DFT results

SevenNet-0 (machine-learned potential) gives In6SbAs2P3 (space group P31m) a volume of 28.9 Å³ per atom. r²SCAN predicts that cubic ReO₃ (space group Pm3̄m) has a density of states within about 0.4 eV of the Fermi level of 0.218 states/eV per atom. r2SCAN+D3(BJ) gives CdGeBr6 (space group R3) a theoretical smallest direct gap of 1.849 eV. PBEsol gives a (1 1 0)-oriented surface of orthorhombic CoPtAuCu (space group Pmm2) (4.4 Å film) a work function of 5.18 eV. PBEsol+D3(BJ) gives a sheet of As (space group Cmce) (1 layer) a theoretical smallest direct gap of 0.257 eV. Measurements on bulk As (Cmce) find a band gap of 0.29 eV (quoted from a scanning tunnelling study). r²SCAN predicts that a (1 1 0)-oriented surface of chalcopyrite CuGaS₂ (11.3 Å film) has a mean distance to the nearest neighbour of 2.251 Å and a distance between the film's outermost nuclei of 10.08 Å. r²SCAN gives W substituting for Ti in HfTiN2 (space group Pmmn) (1 in 8) a density of states within about 0.4 eV of the Fermi level of 0.349 states/eV per atom. PBEsol gives a (1 0 0)-oriented surface of monoclinic NiAg₂Cu₃ (space group C2/m) (4.0 Å film) a theoretical band gap of 0.00 eV. PBE predicts that the (110) surface of galena (PbS) (space group Fm-3m) (10.6 Å film) has a surface energy of 0.46 J/m². MACE-MPA-0 (machine-learned potential) predicts that rhombohedral ordered Na₀.₅Li₀.₅Ta₀.₅Nb₀.₅O₃ (space group R3) has an energy of formation of -2.71 eV per atom. PBE+D3(BJ) predicts that hexagonal WVS₄ (space group P6̄m2) has an energy of formation of -0.98 eV per atom. HSE06@PBE gives Pb incorporated on the Li sublattice (Pb_Li) in cubic Li₃PO₄ (space group P4̄3n) (1 in 12) a theoretical widest gap near the Fermi level of 3.618 eV, a theoretical gap between filled and empty levels of 1.896 eV, a net spin moment of the cell of 1 μB and a largest spin moment on one atom of 0.232 μB. As measured, undoped Li3PO4 (γ, Pnma) has a band gap of 8.0 eV (single crystal). LDA gives a 2D slab of monoclinic ordered Sn₀.₅Ge₀.₅S₀.₅Se₁.₅ (space group Pm) (1 layer) (remark: doubtful) an electron affinity of 5.77 eV. LDA gives a 2D slab of rhombohedral GeSb₂SeTe₃ (space group R3m) (1 layer) (remark: doubtful) an ionization potential of 5.17 eV. PBEsol predicts that vanadium incorporated on the W sublattice in a sheet of WS₂ (under +0.5% of biaxial strain in its plane, 8.33% V) has a theoretical widest gap near the Fermi level of 1.694 eV and a theoretical gap between filled and empty levels of 0.000 eV. r²SCAN gives B substituting for C (site 3 of 3) in Nb2Si3C5 (space group Imm2) (10% B) a density of states within about 0.4 eV of the Fermi level of 0.406 states/eV per atom.